First-principles data

DFT (r2SCAN) run on Mn2As (manganese arsenide) (Pm, No. 6) finished: ΔH_f = -0.32 eV atom⁻¹
r²SCAN+U run on CrSnO4 (chromium tin oxide) (C2/m, No. 12) finished: ΔH_f = -1.94 eV atom⁻¹
r²SCAN+U run on Ce2SeF4 (R-3m, No. 166) finished: ΔH_f = -3.98 eV atom⁻¹
r²SCAN+rVV10 run on Ba3CrS5 (P63/mcm) finished: ΔH_f = -1.90 eV atom⁻¹
DFT (r2SCAN) run on Pb2MoO5 (lead molybdenum oxide) (C2/m, No. 12) finished: ΔH_f = -1.80 eV atom⁻¹ [observed: formation enthalpy = -1.651 eV/atom (298.15 K, solution calorimetry)]
DFT (r2SCAN) run on cubic double perovskite BiNaRb2F6 finished: ΔH_f = -2.83 eV atom⁻¹
DFT (r2SCAN) run on Ho2SiO4S (Pbcm) finished: ΔH_f = -3.37 eV atom⁻¹
DFT (r2SCAN) run on Sr2CeIrO6 (P21/c) finished: ΔH_f = -2.64 eV atom⁻¹
r²SCAN+rVV10 run on Cs3Sr2PaS6 (cesium strontium protactinium sulfide) (C2/m, No. 12) finished: ΔH_f = -2.01 eV atom⁻¹
r²SCAN+rVV10 run on AgNb2F12 (P-1) finished: ΔH_f = -2.96 eV atom⁻¹
DFT (r2SCAN) run on BaSbF7 (P-1, No. 2) finished: ΔH_f = -3.14 eV atom⁻¹
DFT (r2SCAN) run on Sr2HfRuO6 (strontium hafnium ruthenium oxide) (I4/m, No. 87) finished: ΔH_f = -2.84 eV atom⁻¹